Calculated properties

SevenNet-l3i5 (machine-learned potential) predicts that a C-on-B substitution (CB) (6-fold site) in B4 Ir3 Zr1 [#176] (sublattice concentration 1/16) has a substitution energy of 1.67 eV.
BEEF-vdW gives the (0 0 1) surface of B1 Pd2 [#58] (film thickness 4.7 Å) an E_vac − EF of 5.00 eV.
r²SCAN gives Cl5 F1 Pb2 [#107] a mean atomic volume of 35.0 A^3/atom.
r²SCAN gives an Al-on-Ge substitution (AlGe) (site 1 of 3) in Cu1 Ge4 Ir3 Sr2 [#21] (sublattice concentration 1/12) a substitution energy of -0.52 eV.
rMS-RPBEl gives Pt1 Si1 Zr4 [#124] a D(E) averaged from about 0.4 eV below to about 0.4 eV above EF of 0.998 states/eV per atom.
GGA-PBEsol gives a La-on-Ba substitution (LaBa) in Ba1 Ce1 I4 [#15] (sublattice concentration 1/4) a lattice constant a of 10.14 Å, a b-axis lattice constant of 14.71 Å, an avg. dopant–NN distance (8 neighbors) of 3.359 Å and a volumetric strain based on volume per atom of -2.540 %.
PET-OMAD-S (machine-learned potential) gives Ag2 Cu1 La4 Mg1 [#12] a mean atomic volume of 26.4 A^3/atom.
r²SCAN+rVV10 predicts that Hf1 S3 [#11] has a lattice constant a of 5.105 Å, a b-axis lattice constant of 3.596 Å and a unit-cell edge length c of 8.984 Å. When it is measured, a = 5.114, b = 3.608, c = 8.974 Å (monoclinic ZrSe3-type, powder XRD, on the paper's own axes).
r²SCAN gives a Mg-on-Sc substitution (MgSc) in Ge6 Rh7 Sc4 [#229] (sublattice concentration 1/8) a lattice constant a of 8.115 Å, an avg. dopant–NN distance (12 neighbors) of 2.880 Å and a volumetric strain based on volume per atom of -0.267 %.
HSE predicts that a neutral As vacancy (VAs) in As2 Na2 Th1 [#164] (calculated in a cell of 45 atoms) has a computed largest energy gap near the Fermi level of 0.815 eV and a computed highest occupied to lowest unoccupied eigenvalue gap of 0.000 eV.
GGA-PBEsol gives Ag1 S2 Sb1 [#13] a bulk elastic modulus of 51 GPa.
SOGGA predicts that Mg1 Ni4 P2 [#166] has a D(E) averaged from about 0.2 eV below to about 0.2 eV above EF of 0.561 states/eV per atom.